Simulation summary

| crystal | space group | system | theory | remark | result | lab value |
|---|---|---|---|---|---|---|
| PtHgIn | P42/mmc | Au substituting for Pt, 25% Au | DFT-PBEsol | doubtful: the k-mesh, or the interpolation on it, may be too coarse | DOS within ~0.4 eV of EF 0.387 states/eV per atom | - |
| WC-type TaN(11-20) surface | - | 10.2 Å thick | DFT-PBEsol | - | mean nearest-neighbour distance 2.154 Å; slab thickness between the outermost nuclei 8.602 Å; separation of the closest pair of atoms 2.048 Å | - |
| Au2Cu3Al5 | C2/m | - | DFT-PBE | - | volume 16 Å^3/atom | - |
| IrMoO5 | Amm2 | - | DFT-PBE | - | E_form -1.3 eV/atom | - |
| PtNiGeSi | P21/m | (010) surface, 5.3 Å film | optB88-vdW | - | workfunction 4.8 eV | - |
| Bi2InSbTe6 | Pm | nanosheet, 2-layer | PBE+D3(BJ) | doubtful: the gap is so narrow that the bands may be crossed or inverted | theoretical direct gap Eg,dir 0.533 eV | - |
| Sn2Ge2AsS2Cl | Pm | - | PET-MAD-S 1.6 (machine-learned potential) | doubtful: it includes the strain energy of another functional's geometry | enthalpy of mixing ΔH_mix from the Pm end members Sn4AsS2Cl and Ge4AsS2Cl -0.449 meV per atom | - |
| GeSiO4 | P2_1 | - | DFT-r2SCAN | - | volume 14 Å^3/atom | - |
| C14 ZrAl2 | P63/mmc | (10-10) surface, 9.1 Å film | EAM (force field) | - | surface formation energy 1.2 J/m2 | - |
| LaPtIn | P-62m | - | DFT-PBE | - | theoretical electronic band gap 0.0 eV | band gap 0 eV (a metal, no gap) |
| TiN(001) surface | - | 12.7 Å thick | RPBE | - | workfunction 2.7 eV | TiN (Fm-3m): work function 3.74 eV (approximate value) |
| rock salt SrO | Fm-3m | - | rigid-ion Morse (force field) | - | frequency of the highest optical mode at Γ in the computed cell 428.4 cm^-1 | - |